Computed values

Within DFT (r2SCAN), alpha′-Ag3In (Pm-3m) is found to have a volume of 18.4 Å³ per atom. Measurements on it find a volume of 17.79 Å³/atom (diffraction).